At the PET-OMAD-S (machine-learned potential) level, Hf3CN2 in P-3m1, trigonal shows a G_VRH of 165.0 GPa, an E_VRH of 406.2 GPa, an elastic modulus C11 of 462.5 GPa, an elastic modulus C12 of 134.0 GPa, an elastic modulus C13 of 161.8 GPa and an elastic modulus C33 of 425.9 GPa.
At the GGA-PBE level, InSn in Cmme, orthorhombic (at 0.5 GPa) shows a cell parameter a of 4.578 Å, a lattice parameter b of 4.588 Å, a unit-cell parameter c of 10.51 Å, a crystal density of 7.025 g/cm3, an average nearest-neighbor distance of 3.241 Å and a shortest In–X distance (X in the first shell) of 3.241 Å.
When ScN (Fm-3m) is measured, the electronic permittivity is 8.3 (film, spectroscopic ellipsometry). When unstrained ScN (Fm-3m) is measured, the refractive index is 2.46. At the GGA-PBEsol level, h-ScN in P63/mmc, hexagonal (-1% uniaxial strain along [0001]) (remark: doubtful) shows a mean electronic dielectric constant ε∞ of 8.283 and a direction-averaged n(0) of 2.878.
According to HSE06@PBE, Hf3GeO8 in Pmm2, orthorhombic (at 3 GPa) has a calculated bandgap of 3.71 eV.